Calculated properties

r2SCAN+U+rVV10 with independent particles and HSE06's gap gives lead manganese chloride (PbMn2Cl6) (space group P-31m) (gap: HSE06, wavelength: 589, thickness: 500) a polarization anisotropy of the absorption onset of 0.07 eV, an abs. coeff. (589 nm) of 0.00 per μm, a theoretical maximum solar cell efficiency for a film 500 nm thick of 0.0 %, a high-frequency dielectric constant ε∞ in the independent-particle approximation of 3.71 and an Abbe number Vd of 24.9.

r2SCAN's bands fitted to HSE06's (with spin-orbit coupling) predicts that Sr2GeO4 (space group P21/c) has an Eg used (HSE06+SOC) of 5.52 eV.

r²SCAN gives Cu2BeSiS4 (space group I-42m) an ε∞ (r2SCAN) of 6.58.

Measurements on Ga0.75Al0.25As (alloy, F-43m) find a band gap of 1.81 eV (film, 300 K, direct, reflectivity). HSE gives luzonite Ga0.75Al0.25As (space group P-43m) a calculated Eg^dir of 1.66 eV.

Boltzmann equation in r2SCAN predicts that Sr2LuRuO6 double perovskite has a Wigner coherence term as a fraction of the total lattice thermal conductivity at 300 K (r2SCAN, Boltzmann transport) of 11.57 % and a mode-averaged phonon linewidth normalized by frequency at 300 K with the r2SCAN meta-GGA of 2.7 %.

HSE predicts that Al4GeO8 (space group C2/m) has a volume of 10 Å^3/atom.

r²SCAN gives BiSb3Te6 (space group R-3m) (remark: the doped crystal may be unstable) a r2SCAN λep at 0.05 e⁻/atom doping of 0.86, an Allen-Dynes logarithmic average frequency ωln for n-type doping of 0.05 carriers per atom, calculated with r2SCAN of 9.3 meV, a superconducting Tc from an anisotropic r2SCAN calculation with 0.05 extra electrons/atom of 6.0 K and a SC transition temperature (r2SCAN, electron-doped, 0.05 e⁻/atom) of 5.7 K.

r2SCAN+DMFT at 600 K with a fixed double counting, paramagnetic, with an assumed rate for phonons predicts that Mn7Fe (space group Fm-3m) has a DMFT resistivity at 600 K of 110 μΩ·cm and a Seebeck coefficient S at T = 600 K from dynamical mean-field theory of 1 μV K⁻¹.

Boltzmann transport at a constant relaxation time (r2SCAN's bands fitted to HSE06's, with spin-orbit coupling) gives Cs2TiI6 (space group Fm-3m) a (S²σ)_max for electron doping (CRTA, τ = 10 fs, T = 600 K) of 24.0 μW/(cm K²), a best-axis power factor S²σ at optimal electron doping at 600 K for a relaxation time of 10 fs of 24.0 μW/(cm K²), a p-type PF_max (600 K, τ = 10 fs) of 49.4 μW/(cm K²), a maximum p-type power factor along the best axis at 600 K (τ = 10 fs) of 49.4 μW/(cm K²), a conductivity effective mass m*c at 600 K for an electron concentration of 10²¹ cm⁻³ of 3.41 m_0 and a thermopower at 600 K for electron doping of 10²¹ cm⁻³ within the constant scattering time approximation of -169 μV K⁻¹.

As measured, Fe3Ge (P63/mmc) has an ordered moment of 2 μB (hexagonal kagome, Mn3Sn type, for Fe) and a saturation moment per atom of 1.637 μB (hexagonal DO19, 5 K, VSM magnetometry). r²SCAN predicts that hexagonal Fe3Ge has a maximum magnetic moment on an individual atom of 2.67 Bohr magnetons, a saturation magnetic polarisation Js of 1.81 T, a modulus of the electron spin polarization P(EF) of 25 % and an energy by which FM order is favored over the best competing order of 66 meV per magnetic atom.

r²SCAN predicts that rubidium gold silicide (Rb3AuSi4) (space group Pmmn) has a shear elastic modulus of 12 GPa and a modulus of elasticity of 30 GPa.

r²SCAN gives Fe7Ni2 (space group P-3m1) a mass density of 8.08 g/cm^3, an energy above the lowest-energy combination of other phases of 24 meV atom⁻¹, an atomization energy per atom of 4.70 eV/atom and a density of states at the Fermi energy of 0.58 per eV per atom.